Computed values

| crystal | symmetry | case | measured | theory | remark | result |
|---|---|---|---|---|---|---|
| bixbyite indium(III) oxide | - | migration of the Co interstitial, q=+2, unpaired electrons: 3 | - | DFT-HSE06 | this method missed its lab check | migration energy E_m for 3D transport 0.79 eV |
| orthorhombic antiperovskite Sr3SiO | - | N substituting for Si | - | r2SCAN+rVV10 with HSE06 band edges | - | (0/1+) thermodynamic transition level above the valence band edge 0.37 eV; donor ionization energy (0/1+) 0.33 eV |
| (001)-oriented Cd1 Cu2 In2 Se5 surface | Cm | outermost layer a half-occupied layer of Se, subsurface Cu | - | r2SCAN+rVV10 | - | work function φ 4.3 eV |
| (021)-oriented C2H4LiO5P surface | P2_1/c | outermost layer a half-occupied layer of H, subsurface LiO, from the bulk band edges | - | DFT-HSE06 | - | ionization potential (IP) 8.1 eV |
| strontium hexafluorozirconate (SrZrF6) | Cmme | Nb substituting for Zr | - | DFT-HSE06 | - | (0/1+) thermodynamic transition level above the valence band edge 5.31 eV; donor ionization energy (0/1+) 3.41 eV; acceptor ionization energy (1−/0) 6.88 eV; (1−/0) thermodynamic transition level below the conduction band edge 1.84 eV |
| Hf3TiO8 | I-42m | Cl on O's site, site 8i at 0.22 0.22 0.41 | - | r2SCAN with HSE06 band edges | - | number of unpaired spins in charge state +1 0.00; number of unpaired spins in charge state 0 1 |
| CdGaSbS | R3m | neutral Sb vacancy, Sb-rich | - | r2SCAN+rVV10 | - | formation energy before geometry optimization 3.79 eV |
| Hg2ZnS3 | Cmc21 | S on Hg's site | - | r2SCAN with HSE06 band edges | further charges may be stable | zero-phonon energy for electron capture at a centre of charge +1 0.71 eV; lattice relaxation energy for electron capture by the +1 charge state 0.43 eV; average vibrational quantum for electron capture by a centre of charge +1 20 meV; classical barrier height E_b for radiationless electron capture at defect charge +1 0.05 eV |
| (100)-oriented Ni1 S4 V2 surface | C2/m | outermost layer a half-occupied layer of Ni, subsurface S | - | DFT-r2SCAN | - | atom-projected moment m of the Ni atoms closest to the surface 0.82 Bohr magnetons; atom-projected moment m of the V atoms closest to the surface 1.48 Bohr magnetons |
| LuxY1−xNiO3 (x = 0.5) | P2_1/c | substitutionally disordered alloy | - | DFT-HSE06 | - | calculated energy gap 1.2 eV |
| SrTiO3 | Imma | (101) surface, ending in Sr2O2 over O, from the bulk band edges | SrTiO3 (cubic perovskite, Pm-3m): ionisation energy 7.5 eV ((001) face, photoelectron spectroscopy) | DFT-r2SCAN | - | ionization potential (IP) 3.8 eV |
| rock-salt MgSe | Fm-3m | Li on Mg's site | - | DFT-HSE06 | further charges may be stable | acceptor ionization energy (1−/0) 0.06 eV; (1−/0) thermodynamic transition level below the conduction band edge 2.60 eV |
| MgGeP2 | I-42d | Ge on Mg's site, in the growth that favours it most | - | r2SCAN with HSE06 band edges | - | defect formation energy at mid-gap 1.32 eV |
| SnS0.625Te0.375 | Pnma | random alloy | - | DFT-HSE06 | - | calculated SOC-corrected band gap 1.14 eV; calculated smallest direct gap 1.44 eV |
| NdNi2Si2 | I4/mmm | (101) surface, ending in Si over Ni | - | DFT-r2SCAN | - | direction-averaged surface stress (tensile positive) 1.3 N/m |
| MgPt5Ge | P4/mmm | (001) surface, ending in half a plane of Ge over 2 Pt | - | DFT-r2SCAN | - | Ge surface-atom displacement along the outward normal, referenced to the slab center -0.31 Å |
| Ba4Si23 | Pm-3n | dilute Sr solute | - | DFT-r2SCAN | it replaces Ba | solution energy at the solubility limit -0.37 eV; volume change -4.5 Å³ per solute atom |
| paratellurite (tellurium dioxide) | - | neutral vacancy on the O sublattice, O-rich chemical potentials | - | DFT-r2SCAN | - | formation energy before geometry optimization 3.07 eV; ΔM_tot 0.0 Bohr magnetons |
| magnesium hexafluoroantimonate (MgSb2F12) | P-1 | migration of the Mg interstitial, ion charge: 2, path: the easiest that leads in all three directions | - | r2SCAN+rVV10 on a learned potential's paths | - | E_m (3D) 2.75 eV |
| rutile germania | P4_2/mnm | vacancy on the Ge sublattice neighboring F substituting for O | - | DFT-HSE06 | F_O–v_Ge can rearrange into a lower defect; shallow levels aren't counted | most negative thermodynamically stable charge state -3 e |
| (110)-oriented Ba3 Ir2 O9 Sr1 surface | C2/c | outermost layer a half-occupied layer of Ba2Sr2, subsurface O | - | DFT-r2SCAN | - | direction-averaged surface stress (tensile positive) 1.1 N/m |
| Ag1 In1 P2 Se6 | P-31c | Br substituting for Se | - | r2SCAN+rVV10 with HSE06 band edges | - | number of unpaired spins in charge state +1 0.00; number of unpaired spins in charge state 0 1; number of unpaired spins in charge state -1 0.00 |
| (01-12)-oriented Chevrel phase CaMo6S8 surface | - | outermost layer a half-occupied layer of S, subsurface Mo | - | DFT-r2SCAN | - | direction-averaged surface stress (tensile positive) 0.5 N/m |
| (11-21)-oriented hexagonal divanadium nitride surface | - | outermost layer a half-occupied layer of N, subsurface 3 V | - | DFT-r2SCAN | - | direction-averaged surface stress (tensile positive) 1.2 N/m |